Simulation summary

Task: estimate the DFT-LDA result for a (1 1 1)-oriented surface of cubic Rb₂OsF₆ in Fm3̄m (14.9 Å film) (remark: doubtful: it includes the strain energy of another functional's geometry).
Answer: surface energy per unit area 0.15 J m-2

Q: What does r2SCAN meta-GGA give for a neutral aluminum-on-indium antisite defect (site 2 of 4) in monoclinic In₂Al₂N₃As in Pm (32-atom cell)?
A: The density of states within about 0.4 eV of the Fermi energy is 0.105 states/eV per atom.

Task: estimate the DFT (PBEsol) result for a two-dimensional structure of Hf₂TaS₃Se₃.
Answer: density of states within about 0.4 eV of the Fermi energy 0.364 states/eV per atom

Task: estimate the DFT (PBEsol) result for a (0 0 1)-oriented surface of tetragonal FrRb₂TaTe₄ in I4̄2m (9.2 Å film).
Answer: ionization potential 4.78 eV

Q: What does r2SCAN meta-GGA give for a (101̄0)-oriented surface of trigonal Y₃AuZn₂ in P3̄m1 (13.0 Å film)?
A: The density of states within about 0.2 eV of the Fermi energy is 0.838 states/eV per atom.

Q: What does HSE06 hybrid DFT give for a (100)-oriented film of Ta₆Ru₅Rh (about 12 Å thick ({110} on the underlying tetragonal axes), with Fe for the outermost Ru)?
A: The calculated VBM–CBM gap is 0.00 eV.

Q: What does DFT-LDA give for the (11-20) surface of ScInSe2 in R-3m (3.9 Å film)?
A: The CBM depth below vacuum is 3.93 eV.

Q: What does HSE06 hybrid DFT give for lithium substituting for palladium in tetragonal Ti₂Pd₂Ni₂InAl in P4̄m2 (1 in 8) (remark: doubtful: it includes the strain energy of another functional's geometry)?
A: The energy of substitution is 1.30 eV.

Task: estimate the EV93 result for the (0001) surface of MgZrO3 in R-3 (9.4 Å film).
Answer: calculated VBM–CBM gap 3.82 eV

Q: What does HSE06 hybrid DFT give for the (110) surface of Mg2Pd3Zn in P4/mmm (4.2 Å film)?
A: The calculated VBM–CBM gap is 0.00 eV.

Q: What does DFT (PBEsol) give for NiCo2O4 in I41/amd?
A: The density of states within about 0.4 eV of the Fermi energy is 0.619 states/eV per atom, the degree of spin polarisation around EF is -55.25 % and the largest local spin magnetic moment μ_spin is 1.211 μ_B.

Q: What does PBEsol+DMFT give for a (1 1 0)-oriented surface of tetragonal V₂Fe₃Al in P4/mmm (8.0 Å film)?
A: The largest local d moment surviving at long times in the paramagnet is 0.321 μ_B, the maximum short-time (τ = 0) d-shell moment is 1.916 μ_B and the quasi-particle mass in units of the bare band mass is 1.400.

Task: estimate the DFT (PBEsol) result for a (1 0 0)-oriented surface of orthorhombic Ta₂Al₃ in Fdd2 (9.1 Å film).
Answer: density of states within about 0.2 eV of the Fermi energy 0.409 states/eV per atom

Task: estimate the HSE06 hybrid DFT result for a (1 0 0)-oriented surface of monoclinic ScCuSe₂ in C2/m (12.5 Å film).
Answer: CBM depth below vacuum 3.74 eV

Task: estimate the DFT (PBEsol) result for a (001)-oriented film of Ir₂Ni (about 12 Å thick ({110} on the underlying cubic axes)).
Answer: density of states within about 0.2 eV of the Fermi energy 1.498 states/eV per atom

Q: What does DFT (PBEsol) give for a (101̄0)-oriented film of Hf₃RhPd₂Al₃ (about 12 Å thick (on the ordered crystal's own axes), with Li for the outermost Pd)?
A: The density of states within about 0.2 eV of the Fermi energy is 0.887 states/eV per atom.

Task: estimate the optB88-vdW result for Hf3NbC2Si2 in P3m1.
Answer: density of states within about 0.2 eV of the Fermi energy 0.465 states/eV per atom

Q: What does HSE06 hybrid DFT give for a (101̄0)-oriented surface of hexagonal La₃RhIn₃Sn₂ in P6̄2m (6.6 Å film)?
A: The work function φ is 3.55 eV.

Task: estimate the optB88-vdW result for lithium substituting for copper in monoclinic Ca₄Cu in Cc (1 in 6) (remark: doubtful: it includes the strain energy of another functional's geometry).
Answer: energy of substitution 0.52 eV

Task: estimate the MACE-MPA-0 (machine-learned potential) result for orthorhombic La₈N₂P₄BiSb in Amm2.
Answer: ω_max(Γ) of the simulation cell 397.3 cm^-1 and La₄NP₂Bi–La₄NP₂Sb mixing energy (Cmcm endmembers as reference) 0.197 meV per atom

Q: What does r2SCAN meta-GGA give for nickel(II) aluminate spinel (remark: doubtful: the cells may differ in a second way, such as a distortion that only some of them made, so their differences needn't come from the stated change)?
A: The density of states within about 0.4 eV of the Fermi energy is 0.430 states/eV per atom.

Task: estimate the HSEsol result for Sr2Pd4PSb3 in P-4m2.
Answer: density of states within about 0.4 eV of the Fermi energy 0.390 states/eV per atom

Task: estimate the rVV10 result for a two-dimensional structure of monoclinic BiSb₃Se₄Te₂ in Cm (1 layer).
Answer: CBM depth below vacuum 4.97 eV

Task: estimate the r²SCAN-L result for a neutral tungsten-on-nickel antisite defect (site 3 of 3) in hexagonal WNi₇ in P6̄m2 (24-atom cell, W-rich) (remark: doubtful: it includes the strain energy of another functional's geometry).
Answer: defect formation enthalpy ΔHf 0.90 eV

Q: What does AK13 give for carbon substituting for oxygen (next to 3 Al) in calcium titanate-type magnesium aluminium oxide (6.25% C)?
A: The total magnetic moment per cell is 1.998 μ_B and the largest local spin magnetic moment μ_spin is 0.802 μ_B.

Q: What does HSE06 hybrid DFT give for a (101̄0)-oriented surface of trigonal GaAl₂P₃ in P31m (11.6 Å film)?
A: The mean distance to the closest neighbouring atom is 2.335 Å, the separation of the film's two opposite outermost atomic planes is 9.974 Å and the min. internuclear distance is 2.295 Å.

Task: estimate the DFT (PBEsol) result for a (111) film of Cu3Sn (about 9 Å thick, with In for the outermost Sn).
Answer: density of states within about 0.2 eV of the Fermi energy 0.384 states/eV per atom

Q: What does HSE06 hybrid DFT give for the (100) surface of Pb2SeTe in Pmn21 (11.1 Å film) (remark: doubtful: the cells may differ in a second way, such as a distortion that only some of them made, so their differences needn't come from the stated change)?
A: The calculated Eg (direct) is 1.229 eV.
In the lab, bulk PbSe0.5Te0.5 (alloy, Fm-3m) shows a band gap of 0.3 eV (300 K, optical gap).

Task: estimate the DFT (PBEsol) result for a (112̄0)-oriented surface of trigonal MgSnCoF₆ in P312 (8.0 Å film).
Answer: net magnetic moment μ 0.33 Bohr magnetons per atom

Task: estimate the r²SCAN+SOC result for a neutral In vacancy (site 3 of 3) in In5Al2Sb7 in P1 (42-atom cell, from the pure elements) (remark: doubtful: it includes the strain energy of another functional's geometry).
Answer: defect formation enthalpy ΔHf 2.81 eV

Q: What does HSE06 hybrid DFT give for a (0 0 1)-oriented surface of orthorhombic CaLa₂Zn in Immm (6.1 Å film)?
A: The work function φ is 2.66 eV.

Task: estimate the r2SCAN meta-GGA result for a neutral Y vacancy (13-fold site) in Y9Al3N2 in P-3m1 (28-atom cell).
Answer: maximum atomic displacement in the host lattice 0.345 Å